Computed values

Calculations on AsSeU (P4/nmm) with WC yield a D(E) averaged from about 0.2 eV below to about 0.2 eV above EF of 1.894 states/eV per atom, a spin polarisation near the Fermi level of 81.86 % and a highest spin moment of any atom of 2.033 μB. Experimentally, AsSeU (P4/nmm) has an ordered moment of 1.5 μB (ZrSiS type, for U).

Calculations on O₃SSn (P2₁/m) (on the lattice of PbSO3) with HSE06@PBE yield a theoretical minimum vertical band gap of 3.782 eV.

With rev-vdW-DF2, we obtain for SnAu2H8 (P-1) a D(E) averaged from about 0.4 eV below to about 0.4 eV above EF of 0.057 states/eV per atom.

Calculations on Lu₃O₁₄Ta₂Y₃ (C2) with DFT-r2SCAN yield a harmonic average of the effective mass of holes over crystal directions of 1.770 m_e.

Calculations on As₂Sb₂VZr₃ (P6̄m2) with DFT-r2SCAN yield a cell volume per atom of 21.5 Å³ per atom.

With rVV10, we obtain for NiTa2Se6 (C2/m) (at 1.5 GPa) a theoretical VBM–CBM gap of 0.00 eV.

Calculations on BaF₄Mg (Cmcm) (+1% uniaxial strain along [010]) with DFT-PBEsol yield a cell volume per atom of 14.3 Å³ per atom. Measurements on unstrained BaF4Mg (Cmc21) find a volume of 14.44 Å³/atom (100 K, diffraction).

Calculations on IrO2 (Pa-3) with DFT (LDA) yield a D(E) averaged from about 0.4 eV below to about 0.4 eV above EF of 0.592 states/eV per atom, a G_Hill of 163.8 GPa, a polycrystalline Young's modulus (Hill) of 427.3 GPa, a c11 of 543.9 GPa, a c12 of 274.9 GPa and a c44 of 186.8 GPa.

With DFT-r2SCAN, we obtain for LiNaBi2Te4 (P2/m) a theoretical minimum vertical band gap of 1.553 eV.

Calculations on BGaN₂ (P6̄m2) (at 3 GPa) with HSE06+D3 (remark: doubtful) yield a harmonic average of the effective mass of holes over crystal directions of 0.527 m_e.

With MGGAC, we obtain for Au₂SiTe₃ (Cm) a theoretical VBM–CBM gap of 0.00 eV.

Calculations on Al₅Pt₃Ti (Imm2) (+2% uniaxial strain along [100]) with DFT-r2SCAN yield a cell parameter a of 4.302 Å, a b of 12.42 Å, a unit-cell edge length c of 5.917 Å, a calculated density of 8.069 g/cc, a mean distance to the closest neighbouring atom of 2.558 Å and a d_min(Ti–first shell) of 2.559 Å.

Calculations on AgAl₄IrSc₂ (Amm2) with MACE-MPA-0 (machine-learned potential) yield a cell volume per atom of 17.6 Å³ per atom.

With DFT-PBEsol, we obtain for In₂MgSe₆Si (R3̄) a cell volume per atom of 23.0 Å³ per atom.

Calculations on Hg₂InLiS₂Se₂ (P4̄) (+2% biaxial strain in the (001) plane) with mBEEF yield a harmonic average of the effective mass of holes over crystal directions of 0.398 m_e.

Calculations on alpha-MoNiO₄ (C2/m) (+2.4% biaxial strain in the (001) plane, other dimensions held) with DFT-r2SCAN yield a net magnetic moment μ of 0.33 μB/atom.

With PET-MAD-S 1.6 (machine-learned potential), we obtain for GePdSiY (Cmcm) (+1.5% biaxial strain in the (010) plane) a cell volume per atom of 18.7 Å³ per atom.

With DFT-HSE06, we obtain for As₄Ga₂Sr₃ (C2/m) (remark: doubtful) a theoretical VBM–CBM gap of 0.29 eV.

With DFT-PBEsol, we obtain for As₄CdGa₄Se (R3m) (+1% uniaxial strain along [11-20]) a cell volume per atom of 23.8 Å³ per atom.

Calculations on Nb9AsO25 (P4/n) with HSEsol yield a theoretical minimum vertical band gap of 3.821 eV.

With PBE0, we obtain for C6H4BrNO2 (P1) (at 2 GPa) a theoretical minimum vertical band gap of 4.888 eV.

Calculations on HfN₄Ta₃ (C2/m) (on the lattice of HfMo3N4) with DFT-PBEsol yield a theoretical VBM–CBM gap of 0.00 eV.

With DFT-PBEsol, we obtain for As₂N₂OSTh₄ (C222) a cell volume per atom of 20.6 Å³ per atom.

Calculations on C₃₄H₂₀F₄O₂ (P1̄) (at 1.5 GPa) with r²SCAN+D3(BJ) (remark: doubtful) yield an effective mass of electrons of 2.19 m_e.